DFT results

Experiment gives unstrained CaS (Fm-3m) a band gap of 4.41 eV. With PBE, we obtain for rock-salt CaS (+2% uniaxial strain along [001]) a computed band gap of 2.40 eV.
Calculations on In$_{2}$PN in P-4m2, tetragonal with PET-OMAD-S (machine-learned potential) (remark: without LO-TO splitting) yield a highest optical phonon frequency at Γ of 444 cm⁻¹.
In experiments on ZnS (sphalerite, F-43m), the band gap is 3.8 eV (p-type). With HSE06@PBE, we obtain for 10H-ZnS a computed minimum direct band gap of 3.176 eV.
Calculations on CdZnGe$_{2}$O$_{6}$ in R3, rhombohedral with HSE06@PBE yield a computed band gap of 3.64 eV.
With rev-vdW-DF2, we obtain for SiO$_{2}$ in P3$_{1}$21, trigonal (at 5 GPa) (remark: doubtful: it includes the strain energy of another functional's geometry) an enthalpy relative to the P6222 phase of -72.38 meV atom⁻¹.
In experiments on Ni (Fm-3m), the volume is 10.94 Å³/atom (diffraction). Calculations on fcc Ni (no spin) with LDA yield an atomic volume of 10.0 Å³/atom.
With PBE, we obtain for Ta$_{2}$Nb$_{3}$N$_{5}$ in P-6m2, hexagonal a bulk elastic modulus of 323 GPa.
Calculations on TlInAsI in Fmmm with PBE yield an E$_{f}$ of -0.20 eV/atom.
Calculations on CdI2-type HfSe$_{2}$ (+3% shear strain between [11-20] and [0001]) with PET-OMat-S+D3(BJ) (machine-learned potential) yield an E$_{strained}$ − E$_{unstrained}$ of 1.151 meV atom⁻¹ and a τ of 0.497 GPa.
Calculations on W2MoReS8 in P3m1 (+1.5% shear strain between [1-100] and [0001]) with r2SCAN+D3(BJ) yield an avg. NN distance r$_{NN}$ of 2.398 Å, a shortest W nearest-neighbour distance of 2.406 Å and a largest W–ligand distance in the first coordination shell of 2.408 Å.
When Ta (Im-3m) is measured, the bulk modulus is 192 GPa (bcc, Vinet fit, Ar pressure medium, high-pressure XRD). With PBEsol, we obtain for bcc Ta a bulk elastic modulus of 209 GPa.
With GLLB-SC, we obtain for Zn$_{5}$HgS$_{6}$ in P3m1, trigonal a harmonic mean of the directional hole effective masses of 0.644 mₑ.
Calculations on Ga$_{8}$P$_{7}$As in R3, rhombohedral with PBEsol yield an E$_{f}$ of -0.25 eV/atom.
With r²SCAN, we obtain for Zn$_{2}$PH in P-6m2, hexagonal (at 4 GPa) (remark: doubtful: the average over energy may be far from the value at the Fermi level itself, and can even change the other way) a mean density of states in a window of roughly ±0.2 eV centred on E$_{F}$ of 0.032 states/eV per atom.
Calculations on Hf$_{2}$TiS$_{6}$ in C2/m, monoclinic with rev-vdW-DF2 (remark: doubtful) yield a CBM effective mass of 0.69 mₑ.
Calculations on Bi$_{2}$Sb$_{2}$P$_{3}$I$_{3}$ in Cm, monoclinic (+0.5% biaxial strain in the (001) plane) with PBE+D3(BJ) yield an atomic volume of 30.5 Å³/atom.
With PBE, we obtain for HfTiPt$_{2}$S$_{8}$ in C2/m, monoclinic an atomic volume of 20.9 Å³/atom.
With AM05, we obtain for Sc$_{3}$Ga$_{2}$AlN$_{6}$ in Cm, monoclinic (-0.8% biaxial strain in the (100) plane) a computed band gap of 2.56 eV.
With PW91, we obtain for YPd$_{2}$Sb$_{2}$ in P4/nmm, tetragonal a mean density of states in a window of roughly ±0.2 eV centred on E$_{F}$ of 0.492 states/eV per atom.
With PET-MAD-S 1.6 (machine-learned potential), we obtain for Cu2PbGeSe4 in I-4 an E$_{f}$ of -0.26 eV/atom.
With PBEsol, we obtain for HfTi2N2O in I4mm an a of 3.070 Å, a lattice parameter c of 13.00 Å, a mass per unit volume of 8.625 g/cm³ and an avg. NN distance r$_{NN}$ of 2.092 Å.
With PBE+D3(BJ), we obtain for ZrWMo$_{2}$S$_{8}$ in Pmm2, orthorhombic (+2% uniaxial strain along [100], other dimensions held) an avg. NN distance r$_{NN}$ of 2.429 Å, a shortest S nearest-neighbour distance of 2.415 Å and a largest S–ligand distance in the first coordination shell of 2.562 Å.
Calculations on WMo$_{3}$S$_{6}$Se$_{2}$ in Cm, monoclinic (at 6 GPa) with PET-OMAD-S+D3(BJ) (machine-learned potential) yield an atomic volume of 15.9 Å³/atom.
In experiments on unstrained PbS (Fm-3m), the bulk modulus is 52.9 GPa. With PET-OMAD-S (machine-learned potential), we obtain for PbS in Fm-3m, cubic (on the lattice of PbSe) a bulk elastic modulus of 37 GPa.
With PBEsol, we obtain for B2 AlRu (-3% uniaxial strain along [111], other dimensions held) an avg. NN distance r$_{NN}$ of 2.500 Å, a shortest Ru nearest-neighbour distance of 2.500 Å and a largest Ru–ligand distance in the first coordination shell of 2.569 Å.
With PBEsol, we obtain for GaAl$_{4}$As$_{5}$ in R3m, rhombohedral (-1.2% uniaxial strain along [0001]) an E$_{strained}$ − E$_{unstrained}$ of 1.329 meV atom⁻¹ and a tension-positive uniaxial stress of -1.516 GPa.
Calculations on Mg$_{2}$ZrTiO$_{6}$ in P4/mmm, tetragonal with r2SCAN+rVV10 yield a CBM effective mass of 0.32 mₑ.
Calculations on Y2PbSnO6 in R-3 with PBEsol yield a mass per unit volume of 6.523 g/cm³, an avg. NN distance r$_{NN}$ of 2.156 Å, an a of 5.939 Å, a lattice parameter c of 14.99 Å and a mean Y-site bond distance (CN = 6) of 2.295 Å.
Calculations on Ti in P6/mmm (at 2 GPa) with rev-vdW-DF2 (remark: doubtful: the average over energy may be far from the value at the Fermi level itself, and can even change the other way) yield a mean density of states in a window of roughly ±0.2 eV centred on E$_{F}$ of 0.983 states/eV per atom.
With PBEsol, we obtain for rock-salt VH in Fm-3m an atomic volume of 7.4 Å³/atom.
Calculations on Na4Ag4SeSTe2 in I4mm, tetragonal ((001) in-plane biaxial strain of +1.2%) with r²SCAN yield an E$_{strained}$ − E$_{unstrained}$ of 1.133 meV atom⁻¹ and a mean in-plane stress (negative in compression) of 0.684 GPa.
With PBEsol, we obtain for HfPdSi in Pnma, orthorhombic an E$_{f}$ of -1.03 eV/atom.